Simulation summary

## AlInS₃ [P6₃/mmc]
PET-OMAD-S (machine-learned potential) results
atomic volume: 20 Å³/atom

## ordered CdSe₀.₃₇₅S₀.₁₂₅Te₀.₅ [P3m1]
SevenNet-0 (machine-learned potential) results
atomic volume: 33 Å³/atom

## Ba3SiO5 [I4/mcm]
r²SCAN results
atomic volume: 17 Å³/atom
observed: volume = 16.62 Å³/atom (diffraction)

## Mo₂W₃Hf₃N₈ [Pm]
r²SCAN results
atomic volume: 11 Å³/atom

## Al₃ScGa₄O₁₂ [P1]
MACE-MPA-0 (machine-learned potential) results
atomic volume: 11 Å³/atom

## bcc gold
PBEsol results
atomic volume: 17 Å³/atom
observed: Au (Fm-3m): volume = 16.96 Å³/atom (diffraction)

## PrSbTe [P4/nmm]
MACE-MPA-0 (machine-learned potential) results
atomic volume: 31 Å³/atom

## cesium dihydrogen phosphate [P2₁/m]
r²SCAN results
atomic volume: 15 Å³/atom
observed: volume = 14.67 Å³/atom (diffraction)

## Si₃CGe₂ [I4̄m2]
PBE results
atomic volume: 18 Å³/atom

## ordered Mg₀.₄Cd₀.₆Se₀.₂Te₀.₈ [Cm]
PBE results
atomic volume: 34 Å³/atom

## monoclinic InSe [C2/m]
PBE+D3(BJ) results
atomic volume: 26 Å³/atom

## ordered Sn₀.₂Si₀.₈C [R3m]
PET-MAD-S 1.6 (machine-learned potential) results
atomic volume: 11 Å³/atom

## Si3GeSn2 [Imm2]
PBE results
atomic volume: 26 Å³/atom

## ordered AlP₀.₂As₀.₆Sb₀.₂ [Imm2]
PET-MAD-S 1.6+D3(BJ) (machine-learned potential) results
atomic volume: 23 Å³/atom

## NbInSi₂ [R3m]
PBEsol results
atomic volume: 19 Å³/atom

## ordered Na₄Sn₀.₅Ge₀.₅O₃ [P1]
SevenNet-0 (machine-learned potential) results
atomic volume: 16 Å³/atom